rMS-RPBEl run on Ru2MnGa (Fm-3m), on the lattice of Co2MnGa finished: theoretical E_gap = 0.0 eV
TASK run on zinc-blende beryllium sulfide (F-43m), P = 3 GPa finished: theoretical E_gap = 4.3 eV; vs observed: BeS (F-43m) at ambient pressure: band gap = 5.5 eV
QSGW run on KAsF4 (C2), biaxially strained by +1.5% in the (001) plane finished: theoretical E_gap = 9.6 eV
DFT-HSE06 run on calcium stannate (CaSnO3) (R-3) finished: theoretical E_gap = 4.8 eV; vs observed: band gap = 4.4 eV (powder, optical absorption)
DD-r2SCANH run on Cs3YNb2O8 (P-3m1) finished: theoretical E_gap = 7.7 eV
DFT-PBEsol run on wurtzite magnesium oxide (P6_3mc) finished: theoretical E_gap = 3.4 eV; vs observed: MgO (Fm-3m): band gap = 7.8 eV
v2-sregTM run on SrTaIr2Al (I-4m2) finished: theoretical E_gap = 0.0 eV
DFT-r2SCAN run on molybdenum mononitride (MoN) (P6_3/mmc), biaxially strained by +2.4% in the (10-10) plane finished: theoretical E_gap = 0.0 eV; vs observed: unstrained MoN (hexagonal, ordered, P63mc): band gap = 0 eV (a metal, no gap)
vdW-DF-C09 run on CrNi5 (Cmmm), on the lattice of WNi5 finished: theoretical E_gap = 0.0 eV
DFT (LDA) run on MgCu2Zn (Fm-3m) finished: theoretical E_gap = 0.0 eV
GW (G₀W₀@HSE06) run on Cd4SSe3 (Pm), biaxially strained by +1.6% in the (001) plane finished: theoretical E_gap = 1.6 eV
M08-SO run on W4S3Se5 (P3m1), biaxially strained by -2.4% in the (0001) plane finished: theoretical E_gap = 3.0 eV
DFT-r2SCAN run on Sr2Ag2AsPO8 (Amm2), uniaxial strain ∥ [010]: +2%, transverse dimensions constant finished: theoretical E_gap = 2.1 eV
DFT-r2SCAN run on Hg2SSe (I4_1/amd), P = 2 GPa finished: theoretical E_gap = 0.0 eV
HSE03 run on tantalum monoboride (TaB) (Cmcm), [100]–[010] shear strain: +3% finished: theoretical E_gap = 0.0 eV; vs observed: unstrained TaB (Cmcm): band gap = 0 eV (a metal, no gap)
GFN1-xTB (tight binding) run on platinum(II) sulfide (PtS) (P4_2/m), biaxially strained by -1.5% in the (001) plane (remark: doubtful: the gap is so narrow that the bands may be crossed or inverted) finished: theoretical E_gap = 0.1 eV; vs observed: unstrained PtS (P42/mmc): band gap = 1.4 eV (powder, diffuse reflectance)